First-principles data

compound  space group  system  functional  remark  result  measured
orthorhombic tin(IV) oxide  Pbca  +1% biaxial strain in the (001) plane  rigid-ion Morse (force field)  doubtful: this method may have relaxed the cell to another structure than the given one  lowest optical phonon at the zone centre (negative if imaginary) 56.82 cm⁻¹  -
elpasolite NaK₂AlF₆  -  -  r²SCAN0  -  volume 13.0 Å³/atom  volume = 13.36 Å³/atom (diffraction)